Computed values

* GaSb: DFT-PBE lattice constant a 6.211 Å, density 5.309 g/cm³, mean distance to the nearest neighbour 2.689 Å, shortest distance from Sb to its first shell of neighbours 2.689 Å, longest distance from Sb to its first shell of neighbours 2.689 Å [observed: a = 6.094 Å (cubic, 298 K), density = 5.61 g/cm³ (300 K)]
* In6PNAs4 in Pmm2, +1.2% biaxial strain in the (001) plane: DFT-PBEsol lattice constant a 4.191 Å, lattice constant b 12.71 Å, lattice constant c 5.728 Å, density 5.626 g/cm³, mean distance to the nearest neighbour 2.457 Å, shortest distance from As to its first shell of neighbours 2.610 Å
* alpha-alane (AlH₃), uniaxial [0001] strain of -1%: DFT-PBE (remark: doubtful) lattice constant a 4.488 Å [observed: unstrained AlH3 (R-3c): a = 4.449, c = 11.804 Å (powder)]
* Ti₂P in P6̄2m: DFT-PBEsol lattice constant a 6.556 Å, lattice constant c 3.465 Å, density 4.894 g/cm³, mean distance to the nearest neighbour 2.499 Å [observed: a = 6.715, c = 3.462 Å (Fe2P type); Ti2P (phase not stated): density = 4.67 g/cm³ (X-ray)]